Calculated properties

[r²SCAN] trigonal terbium oxide selenide (P-3m1, #164): r2SCAN Boltzmann-transport lattice thermal conductivity κl along the best-conducting direction at room temperature = 17.46 W/m-K
[r2SCAN+rVV10] (101) orthorhombic EuDyCuS3 surface (Pnma, #62): vacuum work function = 3.87 eV
[HSEsol] monoclinic HgIn4Te2Se (P2/m, #10): density ρ = 7.63 g/cm^3, decomposition energy ΔEd (compound minus competing phases) = 77 meV/atom
[HSEsol] tetragonal BaCu2O2 (I4_1/amd, #141): calculated band gap Eg = 2.49 eV
[HSE] monoclinic potassium scandium double tungstate (C2/m, #12): calculated band gap Eg = 4.80 eV
[r2SCAN with the coupling to phonons] Sc3Ni2Al4 (P-6): Sommerfeld coefficient γ (r2SCAN, SOC-corrected where applicable) = 8.39 mJ/(mol K²)
[r²SCAN] (001) tetragonal BaTi2As2O surface (P4/mmm, #123): surface energy per unit area = 0.62 J m⁻²
[r2SCAN+rVV10] rhombohedral TlLaI (R-3m, #166): r2SCAN Boltzmann-transport lattice thermal conductivity κl along the best-conducting direction at room temperature = 3.18 W/m-K
[r2SCANh] hexagonal Bi2Si3O9 (P6_3/m, #176) (remark: without LO-TO splitting): highest Γ-point phonon frequency = 1092 cm-1
[HSE] hexagonal lithium chloride (P6_3mc, #186): calculated direct gap Eg^dir = 7.33 eV, density ρ = 1.71 g/cm^3, decomposition energy ΔEd (compound minus competing phases) = -1950 meV/atom [experiment: LiCl (NaCl structure, Fm-3m): band gap = 9.5 eV (approximate value); LiCl (cubic, Fm-3m): density = 2.07 g/cm³ (298 K)]
[r2SCAN+rVV10] tetragonal Ba6Bi3O2 (I4/mmm, #139): smallest principal value of ħω_p = 0.27 eV, second-largest principal plasma energy ħω_p as a fraction of the largest = 1, solar-weighted absorptance of a planar surface = 74 %, visible light transmittance of a film 200 nm thick = 4 %, negative of the ratio of the real to the imaginary part of the permittivity at 555 nm = 0.00, reflectance (555 nm) = 26 %
[r²SCAN] tetragonal Ga4GeSb2Se (I-42m, #121): mean atomic volume = 26.3 Å³/atom
[r2SCAN+rVV10] monoclinic NbPd2Te3 (P2_1/m, #11): calculated band gap Eg = 0.00 eV
[r²SCAN] C14 TiZn2 (P6_3/mmc, #194): mean atomic volume = 14.8 Å³/atom [experiment: volume = 15.19 Å³/atom (diffraction)]
[G0W0 with the Bethe-Salpeter equation (from r2SCAN)] monoclinic SiPN3 (Cc, #9): calculated Eg^opt (G0W0+BSE) = 6.10 eV, energy of the lowest-lying direct excitonic state at the G₀W₀+BSE level = 6.18 eV, calculated exciton binding energy Eb accounted for in the optical band gap = 0.61 eV
[r2SCAN+rVV10] (33-1) monoclinic GaAl2P3 surface (Cc, #9): surface energy per unit area = 1.13 J m⁻²